Co2NbSn (Fm-3m): theory against experiment

Net moment. In the lab it is 0.172 μB (saturation moment per atom) and 0.13 μB (saturation moment per atom, L2_1). Calculations give 0.351 μB/atom with DFT (LDA), 0.75 μB/atom with HISS, 0.745 μB/atom with MS2, 0.748 μB/atom with rMGGAC, 0.748 μB/atom with SCAN, 0.748 μB/atom with DFT-r2SCAN, 0.747 μB/atom with DFT-HSE06, 0.412 μB/atom with DFT-PBEsol, 0.748 μB/atom with r2SCAN+rVV10, 0.413 μB/atom with vdW-DF-cx and 0.434 μB/atom with PBEsol+SOC.

Volume. Measurements give 14.56 Å³/atom (diffraction). Calculations give 14.61 Å³/atom with DFT-r2SCAN, 14.38 Å³/atom with vdW-DF-cx, 14.08 Å³/atom with DFT-PBEsol, 14.46 Å³/atom with MACE-MPA-0 (machine-learned potential), 13.67 Å³/atom with DFT (LDA), 14.65 Å³/atom with HISS, 14.48 Å³/atom with r2SCAN+rVV10, 14.64 Å³/atom with SCAN and 14.7 Å³/atom with DFT-HSE06.

Density. Experiment gives 9.43 g/cm³ (AlCu2Mn type, X-ray density). Calculations give 9.45 g/cm³ with r2SCAN+rVV10 and 9.36 g/cm³ with DFT-r2SCAN.